Calculated properties

compound & space group & system & method & result & lab value \\
\hline
HfSSe & - & sheet, +1% biaxial strain in its plane & PET-MAD-S 1.6 (machine-learned potential) & lowest zone-center optical phonon frequency (negative if imaginary) 115.2 cm-1 & - \\
D019 yttrium trialuminide & - & -3.6% biaxial strain in (0001), no Poisson relaxation & LDA & lowest zone-center optical phonon frequency (negative if imaginary) 145.8 cm-1 & - \\
tetragonal MgO2Pb & P4mm & - & vdW-DF-cx & lowest zone-center optical phonon frequency (negative if imaginary) 183.3 cm-1 & - \\
GeSi3 & Pmn21 & +3% biaxial strain in the (010) plane & Tersoff (force field) & lowest zone-center optical phonon frequency (negative if imaginary) 132.6 cm-1 & - \\
w-boron nitride & - & at 4 GPa & LDA & lowest zone-center optical phonon frequency (negative if imaginary) 475.6 cm-1; ⟨ε∞⟩ 4.565; long-wavelength index of refraction (isotropic average) 2.136; optical anisotropy Δn (ne − no) 0.037 & BN (4-coordinated) at ambient pressure: refractive index = 2.117 (at 589 nm); BN (F-43m) at ambient pressure: electronic permittivity = 4.5; BN (hexagonal layered (hBN), P63/mmc) at ambient pressure: size of the birefringence = 0.9 (single crystal, at 250 nm, optically negative, imaging spectroscopic ellipsometry) \\
H4MgZnO4 & C2/m & +0.75% uniaxial strain along [010] & PET-OMat-S+D3(BJ) (machine-learned potential) & lowest zone-center optical phonon frequency (negative if imaginary) 142.6 cm-1 & - \\
B20 cobalt monosilicide & P213 & uniaxial strain ∥ [001]: +2% & MACE-MPA-0 (machine-learned potential) & lowest zone-center optical phonon frequency (negative if imaginary) 165.8 cm-1 & - \\
monoclinic Au3CuSn4 & P2/m & - & PET-OMat-S (machine-learned potential) & lowest zone-center optical phonon frequency (negative if imaginary) 32.65 cm-1 & - \\
trigonal As2GaIn2Sb & P-3m1 & under biaxial strain of -1.6% in the (0001) plane & PBE & lowest zone-center optical phonon frequency (negative if imaginary) 54.67 cm-1 & - \\
trigonal CGeSiZr & P3m1 & - & PET-OMAD-S (machine-learned potential) & lowest zone-center optical phonon frequency (negative if imaginary) 126.4 cm-1 & - \\
trigonal Br6CdCs2Hf & P-3m1 & - & RPBE & lowest zone-center optical phonon frequency (negative if imaginary) -135.6 cm-1 & - \\
tetragonal PtY2Zn & P4/mmm & under biaxial strain of +1% in the (001) plane & SevenNet-l3i5 (machine-learned potential) & lowest zone-center optical phonon frequency (negative if imaginary) 66.72 cm-1 & - \\